First-principles data

Ruddlesden–Popper O$_{7}$Sr$_{3}$Ti$_{2}$; DFT-PBE; volume: 13 Å³/atom [experiment: volume = 12.92 Å³/atom (diffraction)]